Computed values

We ran r²SCAN on D024 HfPd3 in P6_3/mmc, hexagonal and found that its volume is 16 Å³/atom. Experimentally, it has a volume of 15.57 Å³/atom (diffraction).

When tetragonal MgCd3S4 in I-42m, tetragonal (temperature: 300) is calculated with r²SCAN+rVV10, the lattice thermal conductivity in its best direction at 300 K by the Boltzmann equation in r2SCAN is 7.45 W/(m K), the mean lattice thermal conductivity with one isotope of each element at 300 K by the Boltzmann equation in r2SCAN is 7.42 W/(m K), the share of the heat-carrying phonons' scattering that is by four-phonon collisions at 300 K by the Boltzmann equation in r2SCAN is 24.2 %, the free path beyond which half of the heat is carried at 300 K by the Boltzmann equation in r2SCAN is 149.4 nm, the lattice thermal conductivity along a at 300 K by the Boltzmann equation in r2SCAN is 7.45 W/(m K) and the lattice thermal conductivity along b at 300 K by the Boltzmann equation in r2SCAN is 7.45 W/(m K).

We ran B3LYP on tetragonal CaBeSn2P4 in I-4, tetragonal and found that its electronic permittivity is 8.94, its lowest optical vibration at Γ is 91 cm⁻¹ and its highest vibration at Γ, with the longitudinal shift is 463 cm⁻¹.

When monoclinic Sr2NbMoO6 in C2/m, monoclinic is calculated with r²SCAN+rVV10, the magnetic moment is 0.0 μB/atom.

When cubic Pd7Ga in Fm-3m, cubic is calculated with linear response in r²SCAN, the electron-phonon coupling λ in r2SCAN, with any correction for spin-orbit coupling is 0.35.

We ran rev-vdW-DF2 on hcp scandium in P6_3/mmc, hexagonal and found that its formation energy is 0.0 eV/atom.

We ran r²SCAN on the (021) surface plane of orthorhombic ScAg3 in Pmmn, orthorhombic and found that its surface energy is 1.1 J/m2.

We ran r²SCAN on the (010) surface of SrGe6N8 in Imm2 and found that its surface energy is 1.6 J/m2.